Simulation summary

1. amorphous In-Zn oxide (In:Zn = 1:5), O atom (bonded to 4 Zn at 1.97 to 2.02 Å), defect-free, quenched sample 2: HSE06 on r²SCAN geometries (remark: such values missed their lab check; a learned potential made the glass) oxygen-17 quadrupolar coupling C_Q 3.03 MHz
2. bare Ge(111)-(2×2) surface with adatoms, reaction PH3(g) → PH2* + H* (dissociative adsorption; PH2 goes to the Ge rest atom and H to the Ge adatom) at an adatom and the nearest rest atom (bare Ge and bare Ge), 1.66 nm² cell: rev-vdW-DF2//r²SCAN+rVV10 (remark: r2SCAN+rVV10 missed its lab check on barriers) transition-state energy relative to the adsorbed state 0.30 eV, apparent barrier referenced to separated reactants 0.21 eV, Ea,rev 0.82 eV, energetic span δE, max(Ej − Ei) with state j after state i 0.30 eV
3. free-standing 2H-MoS₂ ML with Re at one Mo site and an H atom adsorbed beside it: r²SCAN+rVV10 (remark: such values missed their lab check) trap level Et − Ev (+2/+1) -0.04 eV, trap depth Ec − Et (+2/+1) 1.80 eV, (+2/+1) charge transition level relative to the vacuum level -6.20 eV, trap level Et − Ev (+1/0) 0.52 eV, trap depth Ec − Et (+1/0) 1.25 eV, (+1/0) charge transition level relative to the vacuum level -5.64 eV
4. B2 ScZn: RPBE//rev-vdW-DF2 (remark: not checked against measurements) enthalpy of formation -0.37 eV/atom [observed: formation enthalpy = -83 kJ/mol (298 K, high-temperature direct synthesis calorimetry)]